DFT results

[DFT (PBEsol)] Sr3Fe2O5 (space group Immm): net magnetization = 0.49 μB per atom
[B3PW91] AgLuFr2I5Br (space group I4mm) (remark: doubtful: it includes the strain energy of another functional's geometry): enthalpy of mixing ΔH_mix from the Fm-3m end members Fr2LuAgBr6 and Fr2LuAgI6 = 2.900 meV/atom
[revTPSS] copper germanium selenide (space group P31m) (remark: doubtful: it includes the strain energy of another functional's geometry): ΔH_f = -0.08 eV/atom [measured: Cu2GeSe3 (Cc): formation enthalpy -170 kJ/mol (at 298 K, by electromotive force measurements)]
[r2SCAN meta-GGA] dhcp palladium (space group P63/mmc), -0.8% strain applied along the [11-20] axis: V/N = 14.9 Å^3/atom [measured: unstrained Pd (Fm-3m): volume 14.75 Å³/atom (diffraction)]
[DFT (PBEsol)] beryllium cadmium oxide (BeCdO2) (space group I-42d) (remark: without LO-TO splitting): maximum zone-center phonon frequency (no LO-TO splitting) = 694 cm^-1
[HSE06+BSE] hydrogen (space group I4/mmm), under 3 GPa pressure: binding energy of the lowest Q = 0 exciton = 2.217 eV, first bright exciton energy E_X = 7.995 eV, n(589 nm) with excitonic effects = 1.558 [measured: H2 (P63/mmc) at ambient pressure: refractive index 1.13 (at 514 nm, 4.4 K)]
[SOGGA11] ordered Hf0.25Zr0.75N (space group Pmmm): Debye characteristic temperature from elastic data = 642.6 K
[r2SCAN meta-GGA] Nb2WCN2 (space group Amm2), +4.5% shear strain between [010] and [001]: DOS near E_F (about ±0.2 eV) = 0.145 states/eV per atom, E(ε) − E(0) = 13.80 meV/atom, shear component of the stress tensor = 9.245 GPa